First-principles data

Al3RhMg2 (R-3m, no. 166), under an applied pressure of 15 GPa by MVS -> density of states within about 0.2 eV of the Fermi level 0.272 states/eV per atom
MnTlBr3 (Pm-3m, no. 221) by r²SCAN -> net magnetic moment 0.00 μB per atom
HfRb4S4 (I-42m, no. 121) by HSE06 -> calculated band gap 3.31 eV
HfP2O6F2 (P-3m1, no. 164) by SevenNet-l3i5+D3(BJ) (machine-learned potential) (remark: without LO-TO splitting) -> highest zone-center phonon frequency 1123 cm⁻¹
Ni2Pb3S5 (Cmmm, no. 65) by rev-vdW-DF2 -> volume 21.2 Å³ per atom
FeScC2 (Amm2, no. 38) by LDA -> net magnetic moment 0.16 μB per atom
Al2In4Y3 (C2/m, no. 12) by LDA -> formation energy -0.53 eV per atom
Zn4NbTi (F-43m, no. 216), -4.5% biaxial strain parallel to (001) by OFR2 -> calculated band gap 0.00 eV
Pd6Pt2Fe (C2/m, no. 12) by vdW-DF2 -> net magnetic moment 0.54 μB per atom
NaTaO2 (R3m) by r²SCAN -> calculated band gap 1.72 eV
TlCdCrF6 (P312) by HSE06 -> net magnetic moment 0.33 μB per atom
WInCl6 (F-43m) by revTPSS (remark: doubtful: it includes the strain energy of another functional's geometry) -> formation energy -0.80 eV per atom
Cu6Sn5 (C2/c) by r²SCAN -> calculated band gap 0.00 eV [expt.: band gap = 0 eV (metallic, no gap)]
SnInAu2 (Pmmn, no. 59), input structure: Pmmn, No. 59 by HSE06 -> density of states within about 0.2 eV of the Fermi level 0.291 states/eV per atom
NiCo3Ti2Si4 (C222, no. 21) by WC -> density of states within about 0.2 eV of the Fermi level 0.661 states/eV per atom
V6NiBi2 (P-62m) by r²SCAN -> elastic constant C33 170.2 GPa, elastic constant C44 44.61 GPa, Poisson's ratio (Hill average) 0.369, longitudinal speed of sound in a polycrystal 4.553 km/s, transverse speed of sound in a polycrystal 2.074 km/s, elastic Debye temperature 276.1 K
Co4VSc3 (P4/mmm, no. 123) by GGA-PBEsol -> volume 13.8 Å³ per atom
InAg6Cu2 (Immm, no. 71) by r²SCAN -> density of states within about 0.2 eV of the Fermi level 0.292 states/eV per atom
Bi2Ca5O2 (P4/mmm, no. 123) by r²SCAN -> mean electron effective mass 0.22 electron masses
Hg2CdMgSe4 (R3m, no. 160), R3m-ordered, unlike-pair fraction 10% by r²SCAN -> formation energy -0.67 eV per atom
CaF2 (Fm-3m) by HSE06 -> calculated smallest direct gap 9.616 eV, hole mass (harmonic mean over directions) 1.948 m_e [expt.: smallest direct gap = 12.1 eV (far-UV reflectance)]
Ru4MnGe3 (I4/mmm, no. 139) by vdW-DF-C09 -> net magnetic moment 0.00 μB per atom
BaCs2F4 (I4/mmm, no. 139) by r²SCAN -> density 4.188 g/cm³, mean distance to the nearest neighbour 2.599 Å, lattice constant a 5.030 Å, lattice constant c 15.01 Å, mean distance from the Ba site to its 6 nearest neighbours 2.525 Å
RbTeO4F (P-1, no. 2) by GGA-PBEsol -> calculated band gap 2.39 eV
MnFe3Co2Ni2 (Amm2), at 10 GPa by MACE-MPA-0 (machine-learned potential) -> volume 10.8 Å³ per atom
Pd6NiAl2 (Fmmm) by GGA-PBEsol -> formation energy -0.57 eV per atom
AlInZn3Se6 (R3, no. 146) by GGA-PBEsol -> elastic constant C13 22.22 GPa, elastic constant C33 95.35 GPa, elastic constant C44 20.02 GPa, median energy of the optical transitions 4.960 eV, Poisson's ratio (Hill average) 0.277, longitudinal speed of sound in a polycrystal 3.803 km/s
GaB2As2Sb (Imm2, no. 44) by GGA-PBEsol -> formation energy 0.15 eV per atom
In3FeMn2 (P4/mmm, no. 123) by GGA-PBEsol -> density 8.724 g/cm³, mean distance to the nearest neighbour 2.799 Å, lattice constant a 2.916 Å, lattice constant c 22.84 Å, mean distance from the In site to its 14 nearest neighbours 2.981 Å
Au2La3 (R-3c, no. 167) by r2SCAN+SOC -> volume 29.8 Å³ per atom
KLaSeTe (R3m, no. 160), using the LaTlSeTe cell parameters by r²SCAN -> elastic constant C33 44.91 GPa, elastic constant C44 19.91 GPa, Poisson's ratio (Hill average) 0.251, longitudinal speed of sound in a polycrystal 3.559 km/s, transverse speed of sound in a polycrystal 2.052 km/s, elastic Debye temperature 206.8 K
Ni3V (P63/mmc, no. 194), using the NbNi3 cell parameters by GGA-PBEsol -> density of states within about 0.2 eV of the Fermi level 0.909 states/eV per atom